Tl2ZrCl4IBr [Cm] was studied in DD-r²SCANH, where its calculated minimum vertical band gap equals 4.642 eV.
RbLiCdF6 [P312] was studied in DFT-PBEsol, where its bulk modulus equals 25 GPa.
Within DFT-PBEsol, KRbRuS2Cl4 [I-4m2] (remark: doubtful: two programs disagree under PBEsol) is found to have a frequency of the lowest Γ-point optical mode (negative values denote imaginary frequencies) of -117.7 cm⁻¹.
Re2MoS4Se2 [P-6m2] was studied in r²SCAN+D3(BJ) (remark: doubtful), where its formation energy equals -0.52 eV atom⁻¹.
Rb2NaTlI4 [P2/m] was studied in SevenNet-0+D3(BJ) (machine-learned potential) (remark: without LO-TO splitting), where its highest phonon wavenumber at q = 0 (without LO–TO splitting) equals 115 cm⁻¹.
LaPbSbO6 [P312] was studied in DFT-PBEsol, where its C33 equals 138.4 GPa, its C44 equals 56.37 GPa, its Voigt-Reuss-Hill Poisson ratio ν_VRH equals 0.329, its vL (polycrystal) equals 5.218 km/s, its speed of sound (shear waves, polycrystal) equals 2.633 km/s and its Debye temperature (elastic) equals 357.8 K.
Within DFT (r2SCAN), LuSb2O4Cl [P4/mmm] is found to have a unit cell dimension a of 3.745 Å, a unit-cell parameter c of 8.754 Å, a density of 7.006 g/cm³, a mean nearest-neighbour (NN) spacing of 2.313 Å, a shortest Sb–neighbor distance in the first coordination shell of 2.149 Å and a first-shell Sb bond distance (max.) of 2.149 Å.
Within hybrid DFT (HSE06), AuCd-type MoPt ((010)-plane biaxial strain: -2.4%, cell clamped out of plane) (remark: without LO-TO splitting) is found to have a highest phonon wavenumber at q = 0 (without LO–TO splitting) of 262 cm⁻¹.
TiMoVCrC2 [P4mm] was studied in DFT-PBEsol, where its formation energy equals -0.42 eV atom⁻¹.
Within PET-OMat-S (machine-learned potential), ZnPbAs2 [I-42d] is found to have a C44 of 31.12 GPa, a Voigt-Reuss-Hill Poisson ratio ν_VRH of 0.285, a vL (polycrystal) of 3.487 km/s, a speed of sound (shear waves, polycrystal) of 1.912 km/s and a Debye temperature (elastic) of 209.6 K.
SiWO5 [C2/c] was studied in SevenNet-0 (machine-learned potential), where its average volume per atom equals 13.4 Å³/atom.
Sn2Pb3Si3 [Cmm2] ((001)-plane biaxial strain: -1%) was studied in hybrid DFT (HSE06), where its average volume per atom equals 30.4 Å³/atom.
ZrTa2Al4 [I4/mmm] was studied in SevenNet-0 (machine-learned potential), where its average volume per atom equals 18.1 Å³/atom.
In4C2SSe [I-4] was studied in vdW-DF3-opt2, where its calculated VBM–CBM gap equals 0.33 eV.
W2CoIr3 [R-3m] was studied in hybrid DFT (HSE06) (remark: not the ground state), where its average volume per atom equals 14.6 Å³/atom.
Within DFT-PBEsol, W3Ti [Ama2] is found to have a calculated VBM–CBM gap of 0.00 eV.
Within LAK, Pt7Cu [Fm-3m] is found to have an average volume per atom of 15.6 Å³/atom. Measurements on Pt7Cu (Fm-3m) find a volume of 14.77 Å³/atom (diffraction).
Within WC, MgHfCu2 [P4/mmm] is found to have a DOS within ~0.2 eV of EF of 0.664 states/eV per atom and an average electron speed at the Fermi level of 4.404 10⁵ m/s.
Cd4PbS4Se [R3m] was studied in r²SCAN0+SOC, where its calculated VBM–CBM gap equals 2.56 eV.
Within DFT-PBEsol, Eu2Rh4AsP3 [Amm2] is found to have a magnetic moment per atom of 1.34 μ_B/atom.
Sr2AlNbO6 [I4/m] was studied in RPA@r²SCAN (remark: doubtful: it includes the strain energy of another functional's geometry), where its formation energy equals -3.30 eV atom⁻¹.
Within hybrid DFT (HSE06), Ti4InO2S [P-6m2] (same cell size and shape as Ti4InN2S) is found to have a calculated VBM–CBM gap of 0.00 eV.
Ti3Mn [Immm] was studied in r²SCAN+rVV10, where its average volume per atom equals 15.0 Å³/atom.
BAl3P3Sb [P3m1] was studied in MACE-MPA-0 (machine-learned potential), where its formation energy equals -0.14 eV atom⁻¹.